DFT results

formula	space group	case	theory	remark	volume [Å^3/atom]	measured
Sc2Ga4AlInO12	C2	-	r2SCAN	-	11.5	-
Ti$_3$Te$_4$	C2/m	at 3 GPa	PBEsol	-	22.1	-
titanium	Cccm	-	OFR2	-	16.9	Ti (P63/mmc): volume 17.66 Å³/atom (diffraction)
B5P2As2Sb	R3m	-	PET-OMAD-S (machine-learned potential)	-	13.6	-
Cu$_2$AuGaSe$_4$	I$\bar{4}$2m	-2% biaxial strain in the (100) plane	r2SCAN	-	22.0	-
Pd$_4$CuIn$_5$	P3m1	-	PET-OMat-S (machine-learned potential)	-	19.1	-
Sn$_3$GeSe$_4$	R3m	-0.5% uniaxial strain along [0001]	PET-MAD-S 1.6 (machine-learned potential)	-	28.3	-
TaAl	Pm$\bar{3}$m	-	MS2	-	16.4	-
Fe7Pt	P4/mmm	-	EAM (force field)	-	11.6	-
CrNi3	Pmmm	-	r2SCAN	doubtful	11.0	-
C$_{12}$H$_{30}$I$_4$N$_2$	C2/m	-	r2SCAN	-	12.1	volume 11.72 Å³/atom (295 K, diffraction)
K5AgO2Se	P4/mmm	-	PET-OMat-S+D3(BJ) (machine-learned potential)	-	28.2	-
Al4SnSb2Se	I-42m	-	PBEsol	-	28.0	-
Sn$_2$Zn$_2$SeTe$_3$	I4/mmm	-	PET-OMAD-S (machine-learned potential)	-	25.7	-
Mg$_3$Al$_2$SiO$_8$	Cm	+1% biaxial strain in the (010) plane	PET-MAD-S 1.6+D3(BJ) (machine-learned potential)	-	9.9	-
Zr$_4$Ni$_4$LiAg	P4/mnc	-	PBEsol	-	16.1	-